compound	symmetry	system	functional	remark	result	experiment
ScIn₂CrS₆	R3	Liᵢ× center, 40-atom cell	BLYP	doubtful: the moment doesn't fit the electron count, so bands are partly filled on this k-mesh	net spin moment of the cell 12.83 μB; largest spin moment on one atom 2.897 μB	-
γ-copper(II) molybdate	P-1	-	DFT-PBEsol	doubtful	formation energy -1.5 eV/atom	-
LaPdGaN	P4/nmm	V_Ga× center, 32-atom cell, from the pure elements	r2SCAN+D3(BJ)-ATM	-	formation energy 2.1 eV	-
Ti₂NbSn	P4/mmm	Ti_Sn× center, 32-atom cell	DFT-r2SCAN	-	density of states within about 0.4 eV of the Fermi level 0.935 states/eV per atom	-
RuPdGa2	Fm-3m	-	DFT-r2SCAN	-	formation energy -0.5 eV/atom	-
SnSi₇Ge₈	Amm2	Sn_Si× center (site 2 of 4), 32-atom cell	evGW0@r2SCAN	-	calculated widest gap near the Fermi level 0.694 eV; calculated gap between filled and empty levels 0.694 eV	-
YAuCuSi₂	I-4m2	-	DFT-PBEsol	-	elastic constant C33 234.2 GPa; elastic constant C44 83.86 GPa; Poisson's ratio (Hill average) 0.278; longitudinal speed of sound in a polycrystal 5.225 km/s; transverse speed of sound in a polycrystal 2.896 km/s; elastic Debye temperature 376.7 K	-
IrPdZnSn	I-4m2	V_Sn× center, 32-atom cell, from the pure elements	DFT-r2SCAN	-	formation energy 1.3 eV	-
Si₅CGe₄	Cm	-	DFT (LDA)	-	density of states within about 0.2 eV of the Fermi level 0.051 states/eV per atom	-
B19 WIr	Pmma	(110) surface, 10.5 Å film	DFT-r2SCAN	-	calculated band gap 0.0 eV	-
Al3PAs2	P63mc	-	DFT-r2SCAN	-	hole mass (harmonic mean over directions) 0.358 m_e	-
Co₅Pd₃	P3m1	(11-20)-oriented surface, 3.9 Å film	DFT-HSE06	doubtful: the run may have ended in a false, metastable or unconverged electronic or spin state	density of states within about 0.2 eV of the Fermi level 0.234 states/eV per atom; spin polarisation near the Fermi level 13.55 %; largest spin moment on one atom 2.253 μB	-
GaBi₂	I4/mmm	(100)-oriented surface, 9.3 Å film	DFT-PBEsol	-	surface energy 0.5 J/m2	-
IrCo₇	R-3m	(11-20)-oriented surface, 5.1 Å film	DFT-r2SCAN	doubtful: the cells may be in different spin or electronic states, so their differences needn't come from the stated change	density of states within about 0.2 eV of the Fermi level 0.815 states/eV per atom; spin polarisation near the Fermi level -58.91 %; largest spin moment on one atom 2.096 μB	-
SrZnC₂N₄	P2₁/m	S_N center (site 2 of 3), 1 in 16	DFT-r2SCAN	-	net spin moment of the cell 1 μB; largest spin moment on one atom 0.188 μB	-
MoNiP	Pnma	vanadium-on-molybdenum substitution, 1 in 8	DFT-r2SCAN	-	density of states within about 0.4 eV of the Fermi level 0.670 states/eV per atom; spin polarisation near the Fermi level 4.86 %; net spin moment of the cell 2.249 μB; largest spin moment on one atom 1.344 μB	-
CaCr₂Se₄	P2/m	-	GW (G₀W₀@r2SCAN)	-	calculated widest gap near the Fermi level 1.658 eV; calculated gap between filled and empty levels 1.658 eV	-
delafossite silver aluminum oxide	R-3m	Ge_Ag center, 14.3% Ge	mTASK	-	calculated widest gap near the Fermi level 1.117 eV; calculated gap between filled and empty levels 0.000 eV	undoped AgAlO2 (3-layer polytype, R-3m): band gap 3.2 eV (powder, diffuse reflectance)
SnSi₈C	Cm	-	DFT-r2SCAN	-	lattice constant a 6.554 Å; lattice constant b 3.784 Å; lattice constant c 15.82 Å	-
Ni₆AgBi	P4/mmm	-	DFT-PBEsol	-	longitudinal speed of sound in a polycrystal 4.828 km/s; transverse speed of sound in a polycrystal 2.341 km/s; elastic Debye temperature 336.2 K	-
Si2Se	-	Bi substituting for Se in a sheet, 1 in 16	HISS	doubtful	ionization potential 5.4 eV	-
SiGe	Cm	(010)-oriented surface, 7.9 Å film, hydrogen-capped	DFT-r2SCAN	-	ionization potential 4.7 eV	-
V₈Pd	I4/mmm	-	DFT-PBEsol	-	volume 13 Å³/atom	-
Pd₃Sn	I4/mmm	(100)-oriented surface, 8.1 Å film	rev-vdW-DF2	-	density of states within about 0.2 eV of the Fermi level 0.514 states/eV per atom	-
D019 trititanium aluminide	-	Cr_Al center, 1 in 6	DFT-r2SCAN	-	substitution energy 1.9 eV	-
Ce₂Mn₃FeGe₄	C222	-	PET-OMat-S (machine-learned potential)	-	formation energy -0.5 eV/atom	-
Y5SnTe4	I4/m	neutral Sn interstitial, 30-atom cell	r2SCAN+SOC	-	density of states within about 0.4 eV of the Fermi level 0.383 states/eV per atom	-
Co₃Te₄	R-3m	Coᵢ× center, 28-atom cell, Co-rich	r2SCAN+rVV10	doubtful	formation energy 0.2 eV	-
FrZnAs	P6₃/mmc	Hg_Zn center, 1 in 8	DFT-HSE06	-	calculated widest gap near the Fermi level 0.483 eV; calculated gap between filled and empty levels 0.483 eV	-
ScTi₂Al₄	I4/mmm	-	r2SCAN+SOC	-	density of states within about 0.4 eV of the Fermi level 0.826 states/eV per atom	-
Mg₃Y₄Ru₂	P2/m	(110)-oriented surface, 10.2 Å film	SG4	-	density of states within about 0.2 eV of the Fermi level 0.799 states/eV per atom	-
Pd₂Au₃AgIn₃	P-62m	Ag_In× center, 27-atom cell	DFT-r2SCAN	-	mean outward shift of the defect site's first shell of neighbours -0.027 Å; largest shift of a host atom 0.242 Å	-